Calculated properties

In the lab, P0.5As0.5 (alloy, Cmce) shows a band gap of 0.26 eV (absorption edge from polarised infrared reflection).
Task: estimate the HSE06 hybrid DFT result for AsP (P21/m).
Answer: computed band gap 0.24 eV